Calculated properties

1. CaMgPO4F in C2/c: r2SCAN+D4 V/N 11.3 Å³/atom
2. KPF6 in Fm-3m: optB88-vdW V/N 19.0 Å³/atom; vs lab value: KPF6 (Pa-3): volume 14.32 Å³/atom (diffraction)
3. PtAg in P4/nmm, no. 129: MS1 V/N 15.7 Å³/atom
4. Au10VTa in Imm2, no. 44: r²SCAN (remark: not the ground state; doubtful) V/N 17.3 Å³/atom
5. InGaAlSb3 in P3m1: DFT-LDA V/N 30.1 Å³/atom
6. RbAg3Te2 in P-3m1: DFT-LDA (remark: doubtful: it relaxed to a cell whose proportions differ from the given one's by over 8%) V/N 31.1 Å³/atom; vs lab value: RbAg3Te2 (C2/m): volume 28.47 Å³/atom (diffraction)
7. Ti2Ba3S7 in I4/mmm, no. 139, under an applied pressure of 2 GPa: HISS V/N 23.2 Å³/atom
8. ZnCuAs in P63mc, no. 186: GGA-PBEsol V/N 17.5 Å³/atom
9. Ba2RhCu2 in R-3m: HSE V/N 31.9 Å³/atom
10. TaTiSi2 in Pmc21, no. 26: GGA-PBEsol V/N 14.7 Å³/atom
11. NbRh3 in Pm-3m, -1.5% biaxial strain in the (110) plane: GGA-PBEsol V/N 13.9 Å³/atom; vs lab value: unstrained NbRh3 (Pm-3m): volume 14.34 Å³/atom (diffraction)
12. Hf3GeO8 in P-43m: GGA-PBEsol V/N 10.5 Å³/atom
13. ordered BeSe0.75S0.25 in Amm2, no. 38: GFN1-xTB (tight binding) V/N 17.2 Å³/atom
14. Ga4TeSeS2 in R3m: r2SCAN+D3(BJ) V/N 24.4 Å³/atom
15. NiYGe in P4/nmm, no. 129: MACE-MPA-0 (machine-learned potential) V/N 18.6 Å³/atom
16. IrPd7 in Fm-3m, no. 225: MACE-MPA-0 (machine-learned potential) V/N 15.2 Å³/atom